## Y2SrBaF10 (C2/m, No. 12)
DFT (r2SCAN) results
formation enthalpy: -4.27 eV/atom

## NaAgCd2In2S6 (Pm)
PET-MAD-S 1.6 (machine-learned potential) results
formation enthalpy: -0.82 eV/atom

## zirconium(IV) telluride (R-3m, No. 166)
HSE06+D3(BJ) results
remark: doubtful: it includes the strain energy of another functional's geometry
formation enthalpy: -1.00 eV/atom
measured: ZrTe2 (P-3m1): formation enthalpy -294.1 kJ/mol (powder, 298.15 K, fluorine combustion calorimetry)

## PtRhMo (I4mm, No. 107)
MACE-MPA-0 (machine-learned potential) results
formation enthalpy: -0.27 eV/atom